Simulation summary

tetragonal RuZr₃ (P4/mmm) by DFT-PBE => mass density 7.71 g/cm3, formation energy ΔE_cp relative to the most competing phases 24 meV per atom, cohesive energy 6.64 eV atom⁻¹, density of states at the Fermi energy 0.94 per eV per atom
hexagonal CuIrLi₂ (P6̄m2) by DFT-r2SCAN => formation energy from the elements -0.11 eV atom⁻¹
rhombohedral W₂Sr₃O₉ (R3̄c) by DFT-HSE06 => calculated smallest direct gap 5.02 eV, calculated E_g (with SOC) 4.90 eV
NiAs-type RhTe by r2SCAN+rVV10 => mass density 9.68 g/cm3, formation energy ΔE_cp relative to the most competing phases 51 meV per atom, cohesive energy 4.48 eV atom⁻¹, density of states at the Fermi energy 0.59 per eV per atom
orthorhombic SrBr₂ (Pnnm) by r2SCAN+rVV10 => compression modulus 20 GPa
rhombohedral InMgCl₃ (R3̄) by vdW-DF3-opt2 => volume per atom 27.3 Å³/atom
tetragonal MgK₂H₄ (I4/mmm) by DFT-r2SCAN => formation energy from the elements -0.35 eV atom⁻¹
monoclinic NiTeO₄ (P2₁/c) by r2SCAN+rVV10 => volume per atom 10.8 Å³/atom
hexagonal In₆Au₄K (P6̄m2) by DFT-r2SCAN => Fermi speed 9.10 10⁵ m/s
layered MnLi₂O₃ by DFT-r2SCAN => calculated smallest direct gap 2.80 eV; vs measured: band gap 2.17 eV (powder, diffuse reflectance)
Zr2Sn (P4/nmm) by linear response in PBEsol => λ_e-ph 0.46
Bi2Sn2S5 (P-3m1) by r2SCAN+rVV10 => calculated bandgap 0.51 eV
trigonal KP₂N₃F₂ (P31m), gap: G0W0 by the Bethe-Salpeter equation (on r2SCAN's bands) => Bethe-Salpeter binding energy E_b of the first singlet exciton 1.657 eV, first bright exciton energy above S_1 320 meV, splitting between the lowest singlet and the first non-dark singlet 320 meV, total oscillator strength of the first bright excitonic transition 8.74 per nm³, oscillator strength of the first bright exciton along its strongest polarization direction 13.1 per nm³, singlet–triplet energy gap ΔE_ST 152.1 meV
orthorhombic SiS₂ (Ibam) by DFT-HSE06 => calculated bandgap 3.76 eV
monoclinic BeCs₂H₄ (C2/m) by r2SCAN+rVV10 => volume per atom 19.2 Å³/atom
orthorhombic AgPtY₂ (Pmc2₁) by DFT-r2SCAN => mass density 8.61 g/cm3, formation energy ΔE_cp relative to the most competing phases 11 meV per atom, cohesive energy 5.04 eV atom⁻¹, density of states at the Fermi energy 0.59 per eV per atom
trigonal AlGaN₂ (P3m1) by the Bethe-Salpeter equation (on r2SCAN's bands) => Bethe-Salpeter binding energy E_b of the first singlet exciton 0.143 eV, first bright exciton energy above S_1 0.000 meV, splitting between the lowest singlet and the first non-dark singlet 0.000 meV
Mo2NiB2 (Immm) by DFT-r2SCAN => shear modulus μ 195.4 GPa, modulus of elasticity in tension 486 GPa
hexagonal CoDy₂As₂ (P6₃/mmc), treated as non-magnetic by DFT-r2SCAN => formation energy from the elements -1.20 eV atom⁻¹
tetragonal Ru₂YAs₂ (I4/mmm) by DFT-PBEsol => mass density 8.55 g/cm3, density of states at the Fermi energy 0.45 per eV per atom
rhombohedral Yb₂P (R3̄m) by the Hubbard-I limit (on PBEsol, with multiplets scaled to measurement) => f-ion valence in the Hubbard-I approximation 2
monoclinic NbTi₂O₂N₃ (C2/m) by DFT-r2SCAN => calculated bandgap 1.35 eV
tetragonal SnBaBr₂F₂ (P4mm) by DFT-r2SCAN => net spin moment 0.00 μB per atom
hexagonal Zn₆La₂Ge₃ (P6̄2m) by DFT-r2SCAN => mass density 6.99 g/cm3, formation energy ΔE_cp relative to the most competing phases -18 meV per atom, cohesive energy 3.09 eV atom⁻¹, density of states at the Fermi energy 0.10 per eV per atom
rhombohedral HgSrO₂ (R3̄m) by DFT-r2SCAN => volume per atom 20.2 Å³/atom; vs measured: HgSrO2 (P3221): volume 20.14 Å³/atom (diffraction)
orthorhombic PtHfGe (Pnma) by DFT-r2SCAN => formation energy from the elements -0.97 eV atom⁻¹
tetragonal Al₂ZnHf (P4/mmm) by phonons alone in r2SCAN, at 300 K => electron mean free path λ at 300 K (r2SCAN) 23.5 nm
tetragonal GaLiCl₄ (I4̄) by r2SCAN+rVV10 => volume per atom 24.9 Å³/atom
BaNiO3-type ZrBaSe₃ by DFT-HSE06 => calculated bandgap 0.00 eV
tetragonal CuMgCa₂Sb₄ (P4̄m2), wavelength: 633, thickness: 10 by PBEsol, for the best-conducting or the mean polarisation (remark: above a zero of ε1 at 2.05 eV that is too damped to count) => lowest plasmon energy for the electric field along the most conductive direction or averaged over directions 14.20 eV
mohite (SnCu₂S₃) by r2SCAN+rVV10 => volume per atom 19.7 Å³/atom; vs measured: volume 20.11 Å³/atom (diffraction)
orthorhombic WDyB₄ (Pbam) by Slack's formula on r2SCAN's elastic constants => Slack-model lattice thermal conductivity κ_L at 300 K 45.9 W/(m K)